vanadium nickel boride VNiB2 (Pnma, no. 62); PBE; heat of formation -0.52 eV atom⁻¹
AsMn2P (P-6m2, no. 187); PBEsol; lattice parameter a 3.416 Å; length of lattice vector c 5.384 Å; ρ 6.584 g/cm^3; mean distance to the closest neighbouring atom 2.368 Å
AsNb2P2Ta (Cm, no. 8); PBE; cell volume per atom 16.5 Å^3/atom
SSeSn2, freestanding sheet; LAK (remark: doubtful: it includes the strain energy of another functional's geometry); heat of formation -0.33 eV atom⁻¹
scheelite-type KO4Ru; r2SCAN; total magnetic moment per atom 0.17 μ_B/atom
barium telluride BaTe3 (P-421m, no. 113); r2SCAN; calculated bandgap 1.15 eV
L12 LaPd3; PBEsol; electronic DOS in a window of about ±0.2 eV centered on the Fermi energy 0.250 states/eV per atom; average vF 7.309 10⁵ m/s
zirconium oxide ZrO2 (P42/nmc, no. 137); LDA; cell volume per atom 10.9 Å^3/atom; vs measured: volume 11.16 Å³/atom (diffraction)
GeNiPdSi (Pmm2, no. 25); SevenNet-l3i5 (machine-learned potential) (remark: doubtful: it relaxed to a cell whose proportions differ from the given one's by over 8%); cell volume per atom 14.0 Å^3/atom
La2MnVO6 (Fm-3m); PBE (remark: not the ground state); total magnetic moment per atom 0.58 μ_B/atom
barium strontium ruthenium oxide BaSrRu2O6 (Amm2, no. 38), +3% strain applied along the [100] axis; MACE-MPA-0 (machine-learned potential); strain energy 6.462 meV per atom; uniaxial normal stress (compression negative) 5.106 GPa
nickel silicide NiSi2 (Fm-3m, no. 225), [001]–[110] shear strain: +3.6%; PET-OMat-S (machine-learned potential) (remark: without LO-TO splitting); top zone-centre optical mode 311 cm^-1
tin oxide SnO, freestanding sheet, +6% in-plane biaxial strain; r2SCAN; electron affinity (EA) 2.73 eV
hafnium zirconium titanium sulfide HfZrTiS6, freestanding sheet; LDA; electron affinity (EA) 5.79 eV
AsFSn2 (Pmn21, no. 31); GW (G0W0@PBEsol); calculated bandgap 0.56 eV
Ag5AuSn2 (Amm2); PBEsol; electronic DOS in a window of about ±0.2 eV centered on the Fermi energy 0.269 states/eV per atom
tungsten molybdenum selenide WMoSe4 (Pmmn, no. 59), -3% strain applied along the [001] axis; GFN1-xTB (tight binding) (remark: without LO-TO splitting); top zone-centre optical mode 310 cm^-1
terbium lanthanum telluride TbLaTe6, freestanding sheet, -0.8% in-plane biaxial strain; r2SCAN (remark: doubtful); work function 4.90 eV
titanium aluminum carbide Ti2AlC (P63/mmc, no. 194), keeping the V2AlC lattice; PBEsol; calculated bandgap 0.00 eV; vs measured: unstrained Ti2AlC (MAX phase, P63/mmc): band gap 0 eV (a metal, no gap)
hafnium titanium silicide HfTi3Si4 (Pm, no. 6), -3% strain applied along the [100] axis; PBEsol; cell volume per atom 14.9 Å^3/atom
intermetallic TaNbAl6 (P4/mmm, no. 123), (001) in-plane biaxial strain of +0.5%; RPBE; calculated bandgap 0.00 eV
Hf4Se5Te3 (Cm, no. 8), Cm ordered phase, 50% dissimilar pairs; SevenNet-l3i5 (machine-learned potential) (remark: doubtful: it includes the strain energy of another functional's geometry); heat of formation -1.12 eV atom⁻¹
tin silicide SnSi3 (P-4m2, no. 115); GFN1-xTB (tight binding); compression modulus 80 GPa
intermetallic MnCo2 (Fd-3m, no. 227); PBEsol; C44 96.09 GPa; maximum atom-resolved spin moment 3.345 μ_B; Voigt-Reuss-Hill Poisson ratio ν_VRH 0.329; isotropic aggregate VP 5.824 km s⁻¹; vt (polycrystal) 2.940 km s⁻¹; ΘD (elastic) 433.2 K